We ran HSEsol on the B_i⁰ defect in Hf1 Mg1 Pt14 in P4/mmm (calculated in a cell of 32 atoms) and found that its density of states within about 0.4 eV of the Fermi level is 0.692 states/eV per atom. When Co2 Ni1 Pt6 in Fmmm is calculated with EAM (force field), the volume is 13.6 Å³ per atom. We ran HSE06 on the In2 La1 Y3 (110) surface in Pmc21 (9.3 Å thick film) and found that its computed band gap is 0.00 eV. When Tl substituting for In in Na2InRhO4 in P2/m (1 in 4) is calculated with DD-r2SCANH, the computed widest gap near the Fermi level is 3.732 eV and the computed gap between filled and empty levels is 3.732 eV. We ran r2SCAN+D3(BJ) on Rb substituting for Cs in Cs2VCl4Br2 in I4/mmm (1 in 8) and found that its density of states within about 0.4 eV of the Fermi level is 0.163 states/eV per atom, its spin polarisation near the Fermi level is 98.23 %, its net spin moment of the cell is 4 μB and its largest spin moment on one atom is 1.006 μB. When the V_Y⁰ defect in Ni3 Si2 Y1 in P63/mmc (relative to the pure elements, supercell of 36 atoms) is calculated with TPSS (remark: doubtful: it includes the strain energy of another functional's geometry), the formation energy is 4.89 eV. We ran r2SCAN on the Nb4 Se8 Sn1 (001) surface in F-43m (10.5 Å thick film) and found that its electron affinity is 4.66 eV. When a (110)-cut slab of Al1 Au2 Ti1 (~9 Å thick, outermost Al replaced by Tl) is calculated with r2SCAN, the work function is 4.27 eV. We ran rev-vdW-DF2 on the Ag2 S1 Sn1 Te2 (100) surface in Cmc21 (13.2 Å thick film) (remark: doubtful: it includes the strain energy of another functional's geometry) and found that its surface energy is 0.21 J/m². We ran LDA on Al4 O12 Sc1 Y3 in Pm (remark: doubtful: it includes the strain energy of another functional's geometry) and found that its energy of mixing from ScAlO3 and YAlO3 in the Pnma structure is 12.45 meV/atom. We ran optPBE-vdW on a (001) film of CdHfF6 (about 8 Å thick, with Br for the outermost F) and found that its computed band gap is 2.93 eV. When the Sb_Sn defect in Cu1 Hf1 Sn1 in I4/mmm (1 out of 10) is calculated with MACE-MPA-0 (machine-learned potential), the substitution energy is -0.22 eV. When Mn substituting for Co (next to 2 Co and 10 Cu) in Co2PtCu5 in Cmmm (1 in 8) is calculated with HSEsol, the density of states within about 0.4 eV of the Fermi level is 0.249 states/eV per atom, the spin polarisation near the Fermi level is -16.27 %, the net spin moment of the cell is 18.88 μB and the largest spin moment on one atom is 4.258 μB. When Ag1 Cu3 S8 Si2 Zn2 in P1 is calculated with PBEsol, the computed band gap is 1.32 eV. We ran r2SCAN+SOC on Sc5GeSe5 in C2/m and found that its volume is 22.1 Å³ per atom. When Pd1 Sn2 in Fm-3m is calculated with PET-MAD-S 1.6 (machine-learned potential), the volume is 22.9 Å³ per atom. In experiments on Pd1 Sn2 (I41/acd), the volume is 21.37 Å³/atom (diffraction). We ran OFR2 on Li2 Mn1 O6 Te1 in C2 and found that its net magnetic moment is 0.30 μB per atom. We ran BEEF-vdW on the F6 Pd1 Rb2 (111) surface in Fm-3m (9.9 Å thick film) and found that its electron affinity is 4.75 eV. We ran HSE06+D3(BJ) on the V_Zr⁰ defect in S4 Ta1 Zr1 in P2/m (calculated in a cell of 24 atoms) and found that its density of states within about 0.4 eV of the Fermi level is 0.016 states/eV per atom. When the Zr_Hf defect in Hf1 Ni1 Pt1 Zn1 in I-4m2 (1 out of 8) is calculated with r2SCAN, the substitution energy is 0.10 eV. We ran HSE06 on a neutral B interstitial in AuAg4In7 in Amm2 (24-atom cell) and found that its density of states within about 0.4 eV of the Fermi level is 0.297 states/eV per atom. We ran PBEsol on a neutral B vacancy in Al2GaB3N6 in P31m (36-atom cell) and found that its net spin moment of the cell is 1.022 μB and its largest spin moment on one atom is 0.293 μB. We ran GW (G0W0@r2SCAN) on the Hg_Cu defect in hexagonal delafossite ScCuO2 (1 out of 8) and found that its computed gap between filled and empty levels is 0.968 eV. We ran DD-RSH-CAM on the Hg_In defect (4-fold site) in Al1 In3 Se6 in Cm (1 out of 12) (remark: doubtful: the run may have ended in a false, metastable or unconverged electronic or spin state) and found that its computed widest gap near the Fermi level is 0.932 eV and its computed gap between filled and empty levels is 0.000 eV. We ran HSE06 on the Ga2 In1 Sb3 (110) surface in Cmc21 (4.3 Å thick film) and found that its mean distance to the nearest neighbour is 2.642 Å, its distance between the film's outermost nuclei is 3.546 Å and its shortest distance between two atoms is 2.611 Å. We ran r2SCAN on the (11-20) surface of PtPdNi2 in R-3m (5.3 Å film) and found that its work function is 4.80 eV. We ran HISS on a (001)-cut slab of Bi2 Ni3 Te2 (around 12 Å in thickness, indices relative to the ordered structure's axes) and found that its work function is 4.55 eV. We ran RS-DDH on Al3 N8 Sc5 in P4mm and found that its computed widest gap near the Fermi level is 1.192 eV and its computed gap between filled and empty levels is 1.192 eV. When Co3PdNi2 in P-6m2 is calculated with PBEsol, the lowest optical phonon at the zone centre (negative if imaginary) is 72.44 cm⁻¹. We ran B3LYP on the Rb_Cs defect in Cs2 H2 Pd1 in I4/mmm (1 out of 10) and found that its computed widest gap near the Fermi level is 2.417 eV and its computed gap between filled and empty levels is 2.417 eV. When Cl1 Eu1 O3 Ti1 in C2/m is calculated with PBEsol, the volume is 15.1 Å³ per atom. When Ga1 Ni1 Zr4 in I422 is calculated with r2SCAN, the lattice constant a is 6.711 Å and the lattice constant c is 5.144 Å.